[r2SCAN] Y2PdGe2 [P4/mbm]: atomic volume = 21 A^3/atom
[TASK] RhAsP(001) surface [P21/c], t_film = 11.0 Å: WF = 4.7 eV
[MACE-MPA-0 (machine-learned potential)] Ni2ZnSn3Pb [Cm]: G_VRH = 28.89 GPa, aggregate Young's modulus Y (VRH) = 75.66 GPa, maximum zone-centre vibrational frequency of the computational cell = 185.0 1/cm, excess enthalpy over a mechanical mixture of R-3m Ni2ZnSn4 and R-3m Ni2ZnPb4 = 10.06 meV atom⁻¹, Poisson's ratio ν_H in the Hill approximation = 0.310, polycrystalline P-wave velocity = 3.518 km/s
[LDA] TiSe3 [P21/m]: electronic density of states near the Fermi level (within about 0.4 eV) = 0.199 states/eV per atom
[LDA] Ca2CdO3 [Immm], (001) surface, 10.0 Å film: VBM depth below vacuum = 3.3 eV
[r²SCAN+rVV10] BaCo2Ga5 [Immm]: formation enthalpy = -0.3 eV atom⁻¹
[TM] half-Heusler ZrRuSb(110) surface, t_film = 15.5 Å (remark: doubtful: it includes the strain energy of another functional's geometry): surface formation energy = 1.7 J m-2
[vdW-DF2] TiNbAlN [P-6m2], v_Al[0] center (next to 6 Al and 6 Nb), 32 atoms per supercell, pure elements as reference (remark: doubtful: it includes the strain energy of another functional's geometry): defect formation energy = 2.5 eV
[r²SCAN+D3(BJ)] Bi2Sb2SeTe5 [C2/m], Pb_Bi center, 1 out of 6: substitutional energy = 0.1 eV
[PET-OMat-S (machine-learned potential)] BaAu2Sn [P63/mmc]: c44 = 15.86 GPa, Poisson's ratio ν_H in the Hill approximation = 0.335
[M06-SX] AlGaGe2S6 [P312]: median photon energy of the optical transitions = 6.860 eV
[PBEsol] Mg3N2(10-10) surface [P63/mmc], t_film = 9.0 Å: theoretical VBM–CBM gap = 0.3 eV; vs expt.: bulk Mg3N2 (Ia-3): band gap = 2.8 eV
[PBEsol] Co3Cu5 [R-3m]: net magnetic moment μ = 0.6 Bohr magnetons per atom
[HSE03] Y2Ni4GeAs3 [P-4m2]: electronic density of states near the Fermi level (within about 0.4 eV) = 0.374 states/eV per atom
[HSE06] LaPd6Si4 [P-6m2]: electronic density of states near the Fermi level (within about 0.4 eV) = 0.359 states/eV per atom
[r2SCAN] Sc4Al2As5Se [P1]: formation enthalpy = -1.2 eV atom⁻¹
[vdW-DF3-opt1] Ti4InGeN2 [P-6m2]: electronic density of states near the Fermi level (within about 0.2 eV) = 0.552 states/eV per atom
[AM05+U] HgCoC4N4S4 [I-4]: highest spin moment of any atom = 2.725 μ_B
[PBEsol] CaCuBi(10-10) surface [P-62m], t_film = 18.6 Å: electronic density of states near the Fermi level (within about 0.2 eV) = 0.093 states/eV per atom
[r2SCAN] PdPt3Te3Se5 [R3]: ρ_calc = 9.396 g/cm^3, average nearest-neighbour interatomic distance = 2.611 Å, cell length a = 8.949 Å, cell length c = 11.23 Å, Se–neighbour distance averaged over the 4 closest atoms = 2.685 Å, Te–neighbour distance averaged over the 4 closest atoms = 2.701 Å
[HSE06] SrCu2SiS4(100) surface [I-42m], t_film = 6.1 Å: theoretical smallest direct gap = 2.547 eV; vs expt.: bulk SrCu2SiS4 (P31): smallest direct gap = 3.4 eV (powder, diffuse reflectance)
[PBEsol] Na2Li2HfO4(001) surface [C2/m], t_film = 6.1 Å (remark: doubtful: two programs disagree under PBEsol): theoretical VBM–CBM gap = 3.0 eV
[LMBJ] CdZnI4 [P-4m2]: theoretical maximum bandgap in the neighbourhood of the Fermi energy = 3.424 eV, theoretical highest occupied to lowest unoccupied eigenvalue gap = 3.424 eV
[MACE-MPA-0 (machine-learned potential)] Sc2Rh5ZnB2 [P4/mbm], Se_B center, 1 out of 8: substitutional energy = 1.8 eV